With r²SCAN0, we obtain for WLa6O12 [R-3, no. 148] a calculated smallest direct gap of 5.689 eV. Calculations on AuK2 [P6/mmm, no. 191] with PET-OMAD-S (machine-learned potential) yield a lowest zone-center optical phonon frequency (negative if imaginary) of 57.27 1/cm. With HSE06, we obtain for KNi2S2 [I4/mmm] (remark: doubtful: it relaxed to a cell whose proportions differ from the given one's by over 8%) an enthalpy of formation of -0.59 eV atom⁻¹. With SCAN+rVV10, we obtain for TiNaS2 [P-3m1, no. 164] (at 15 GPa) a volume of 15.3 Å3/atom. In the lab, TiNaS2 (R-3m) at ambient pressure shows a volume of 17.87 Å³/atom (diffraction). With PBEsol+DMFT, we obtain for GaTiBr6 [R-3, no. 148] a highest long-lived on-site d-electron moment in the paramagnetic (PM) phase of 0.390 Bohr magnetons, a largest equal-time local magnetic moment of any d shell of 1.452 Bohr magnetons and a quasiparticle mass renormalization of 1.372. With PET-OMat-S (machine-learned potential), we obtain for Zn3Ru3Sc6BC2 [C2/m, no. 12] a volume of 16.4 Å3/atom. With MACE-MPA-0 (machine-learned potential), we obtain for Ag3NiCo2 [P3m1, no. 156] (-1% biaxial strain in the (0001) plane) a strain energy Es of 2.723 meV atom⁻¹ and an average of the two in-plane principal stresses (tension taken as positive) of -3.064 GPa. Calculations on PtNi4Ti [F-43m, no. 216] (at 10 GPa) with PBEsol+DMFT yield a highest long-lived on-site d-electron moment in the paramagnetic (PM) phase of 0.132 Bohr magnetons, a largest equal-time local magnetic moment of any d shell of 1.604 Bohr magnetons and a quasiparticle mass renormalization of 1.499. With PBEsol, we obtain for FeNa2O4 [Cmcm, no. 63] a largest local spin magnetic moment μ_spin of 1.255 Bohr magnetons. With r2SCAN, we obtain for Ta2Re [I4/mmm] (on the lattice of Ta2Cr) an elastic stiffness coefficient c13 of 226.3 GPa, an elastic stiffness coefficient c33 of 482.6 GPa, an elastic stiffness coefficient c44 of 162.9 GPa, a Voigt-Reuss-Hill Poisson ratio ν_VRH of 0.294, a polycrystalline longitudinal sound velocity of 5.296 km s⁻¹ and a polycrystalline transverse sound velocity of 2.861 km s⁻¹. With LDA, we obtain for 1T-TiSe2 an average DOS within approximately ±0.2 eV of the Fermi level of 0.340 states/eV per atom, an average electron speed at the Fermi level of 3.628 10⁵ m/s, a polycrystalline shear modulus in the Voigt-Reuss-Hill approximation of 32.65 GPa, a Young's modulus (Voigt–Reuss–Hill average) of 80.53 GPa, an elastic stiffness coefficient c11 of 127.4 GPa and an elastic stiffness coefficient c12 of 28.49 GPa. In experiments on it, the C11 is 120 GPa and the C12 is 42 GPa (trigonal, single crystal, inelastic neutron scattering). Calculations on SnPtLi [F-43m, no. 216] with MACE-MPA-0 (machine-learned potential) yield a lowest zone-center optical phonon frequency (negative if imaginary) of 137.4 1/cm.